Simulation summary

AlAsO4 (aluminium arsenate) (Cmmm, #65) / DFT-r2SCAN / lattice constant a: 5.993 Å / lattice constant b: 6.338 Å / lattice constant c: 2.827 Å / density: 5.130 g/cm³ / mean distance to the nearest neighbour: 1.826 Å [experiment: AlAsO4 (alarsite, P3121): density = 3.32 g/cm³]
HfZr4Se10 (P-3m1, #164), +1% axial strain in the [11-20] direction / r2SCAN+rVV10 / lattice constant a: 3.786 Å / lattice constant c: 30.87 Å / density: 5.743 g/cm³ / mean distance to the nearest neighbour: 2.685 Å / shortest distance from Se to its first shell of neighbours: 2.672 Å / longest distance from Se to its first shell of neighbours: 2.696 Å
Bi2Te3-type diindium tritelluride (R-3m, #166), +1.2% axial strain in the [0001] direction / r2SCAN+D3(BJ) / lattice constant a: 4.257 Å / lattice constant c: 29.76 Å / density: 6.531 g/cm³ / mean distance to the nearest neighbour: 2.929 Å / shortest distance from In to its first shell of neighbours: 2.875 Å / longest distance from In to its first shell of neighbours: 3.148 Å [experiment: In2Te3 (tetradymite type, R-3m): a = 4.27, c = 29.65 Å (high-pressure phase); unstrained In2Te3 (F-43m): density = 5.8 g/cm³]
MoAlSb (I4mm, #107) / DFT-r2SCAN / lattice constant a: 3.453 Å / lattice constant c: 8.577 Å / density: 7.947 g/cm³ / mean distance to the nearest neighbour: 2.770 Å / mean distance from Al to its 10 nearest neighbours: 2.839 Å
Y2Ag2Se3S (Cm, #8) / DFT-r2SCAN / lattice constant a: 15.26 Å / lattice constant b: 4.164 Å / lattice constant c: 7.140 Å / density: 5.410 g/cm³ / mean distance to the nearest neighbour: 2.643 Å / β of the conventional cell: 116.3 °
Ti6HfNb2In3 (Cmmm, #65) / DFT-PBEsol / lattice constant a: 4.749 Å / lattice constant b: 14.18 Å / lattice constant c: 6.446 Å / density: 7.617 g/cm³ / mean distance to the nearest neighbour: 2.808 Å
HfTi4Mn (C2/m, #12), -2.4% isotropic strain within the (001) plane / DFT-r2SCAN / lattice constant a: 9.363 Å / lattice constant b: 4.367 Å / lattice constant c: 5.544 Å / density: 7.300 g/cm³ / mean distance to the nearest neighbour: 2.520 Å / shortest distance from Hf to its first shell of neighbours: 2.772 Å
AgNCO (Cmcm), -0.8% biaxial strain in the (010) plane / r2SCAN+D3(BJ) / lattice constant a: 3.663 Å / lattice constant b: 10.99 Å / lattice constant c: 5.779 Å / density: 4.280 g/cm³ / mean distance to the nearest neighbour: 1.433 Å / shortest distance from N to its first shell of neighbours: 1.175 Å [experiment: AgNCO (Cmcm): a = 3.88, b = 10.752, c = 5.804 Å (crystal structure redetermination, on the paper's own axes); unstrained AgNCO (orthorhombic, Cmcm): density = 4.107 g/cm³ (single crystal, X-ray density, X-ray diffraction)]
Be2CdZn2S5 (R3m), at 16 GPa / DFT-r2SCAN / lattice constant a: 3.503 Å / lattice constant c: 44.85 Å / density: 4.405 g/cm³ / mean distance to the nearest neighbour: 2.115 Å / shortest distance from Be to its first shell of neighbours: 1.989 Å / longest distance from Be to its first shell of neighbours: 2.103 Å
HfWN2 (P-6m2, #187) / DFT-r2SCAN / lattice constant a: 3.634 Å / lattice constant c: 4.389 Å / density: 12.91 g/cm³ / mean distance to the nearest neighbour: 2.098 Å / mean distance from W to its 5 nearest neighbours: 2.137 Å
Au2CuSbSe4 (I-42m, #121), P = 2 GPa / DFT-r2SCAN / lattice constant a: 5.750 Å / lattice constant c: 11.97 Å / density: 7.513 g/cm³ / mean distance to the nearest neighbour: 2.451 Å / shortest distance from Cu to its first shell of neighbours: 2.374 Å / longest distance from Cu to its first shell of neighbours: 2.374 Å
TiSnS4 (P3m1, #156), -1% isotropic strain within the (0001) plane / r2SCAN+D3(BJ) / lattice constant a: 3.509 Å / lattice constant c: 11.82 Å / density: 3.885 g/cm³ / mean distance to the nearest neighbour: 2.484 Å / shortest distance from S to its first shell of neighbours: 2.439 Å / longest distance from S to its first shell of neighbours: 2.529 Å
ZnO (zinc(II) oxide) (P63mc, #186) / DFT-r2SCAN / lattice constant a: 3.222 Å / lattice constant c: 26.25 Å / density: 5.727 g/cm³ / mean distance to the nearest neighbour: 1.971 Å [experiment: ZnO (zincite, P63mc): density = 5.6 g/cm³]
MnNi3Ga2 (P-3m1, #164), +1.5% isotropic strain within the (0001) plane / DFT-r2SCAN / lattice constant a: 4.130 Å / lattice constant c: 4.987 Å / density: 8.351 g/cm³ / mean distance to the nearest neighbour: 2.467 Å / shortest distance from Ni to its first shell of neighbours: 2.454 Å / longest distance from Ni to its first shell of neighbours: 3.065 Å
TiMoGe2Si2 (Amm2, #38), -2% axial strain in the [001] direction / DFT-r2SCAN / lattice constant a: 4.640 Å / lattice constant b: 4.668 Å / lattice constant c: 7.968 Å / density: 6.643 g/cm³ / mean distance to the nearest neighbour: 2.629 Å / shortest distance from Si to its first shell of neighbours: 2.605 Å
RbK2TeH (P4/mmm, #123) / DFT-r2SCAN / lattice constant a: 5.407 Å / lattice constant c: 5.503 Å / density: 3.017 g/cm³ / mean distance to the nearest neighbour: 2.937 Å / mean distance from Rb to its 2 nearest neighbours: 2.751 Å